* one layer of pseudomorphic Ir on Ru(0001): RPBE (remark: the added element's arrangement is assumed) work function 5.24 eV
* VSi2 (P6222), (10-10) surface, outer planes as cut: Si2/V/Si2/Si at depths of 0.0/0.6/1.3/1.9 Å: r2SCAN+rVV10//rev-vdW-DF2 (remark: not checked against measurements) work function 4.84 eV [experiment: VSi2 (P6422): work function = 4.63 eV (photoemission in ultrahigh vacuum)]
* ruthenium aluminide (RuAl) (Pm-3m, #221), (110) surface plane: r2SCAN+rVV10//rev-vdW-DF2 (remark: not checked against measurements) work function 4.83 eV
* Co (P63/mmc), cleavage through a sheet of Mo on Co sites in the (0001) plane, 4.78 Mo per nm² or 1 per 4 primitive cells of the plane, neutral cell, cut between atomic planes 1.98 Å apart, with Mo on the relaxed surface after cleaving: PBEsol work function (of the face with Mo) 5.14 eV